First-principles data

In the lab, CuC3NH4I (P-1) shows a volume of 13.11 Å³/atom (293 K, diffraction). r2SCAN+rVV10 predicts that CuC3NH4I in P-1 has a volume of 12 Å³ per atom.
r2SCAN+D4 predicts that S2Br3O3Cl in P3 has a volume of 28 Å³ per atom.
r2SCAN+rVV10 predicts that InCsBr4 in P4/n has a volume of 36 Å³ per atom.
r2SCAN+rVV10 predicts that WTe2 in Pa-3 has a volume of 25 Å³ per atom.
As measured, CrS (P63/mmc) has a volume of 14.81 Å³/atom (diffraction). r2SCAN+rVV10 predicts that NiAs-type CrS has a volume of 16 Å³ per atom.
When Al2CaSi2 (P-3m1) is measured, the volume is 21.11 Å³/atom (diffraction). r2SCAN+rVV10 predicts that Al2CaSi2 in P-3m1 has a volume of 21 Å³ per atom.
r2SCAN+D4 gives S2O2Cl5 in R3 a volume of 24 Å³ per atom.
DFT-r2SCAN gives CaEu2B2O6 in R-3m a volume of 13 Å³ per atom.
Measurements on Fe2BaO4 (Cmc21) find a volume of 15.40 Å³/atom (diffraction). DFT-HSE06 gives Fe2BaO4 in P6322 a volume of 16 Å³ per atom.
DFT-PBE gives LuCl3 in Immm a volume of 33 Å³ per atom.
r2SCAN+U gives FeCa3NaO5 in C2/m a volume of 13 Å³ per atom.
DFT-r2SCAN gives Sr2Li11N5 in Cmmm a volume of 13 Å³ per atom.
DFT-r2SCAN gives Hf2CH in P3m1 a volume of 13 Å³ per atom.
r2SCAN+rVV10 predicts that Cs3TaTe4 in I-43m has a volume of 47 Å³ per atom.
In experiments on LaOI (P4/nmm), the volume is 26.12 Å³/atom (diffraction). vdW-DF3-opt2 gives LaOI in P4/nmm a volume of 26 Å³ per atom.
DFT-r2SCAN gives Li3TlSnSe4 in P2 a volume of 29 Å³ per atom.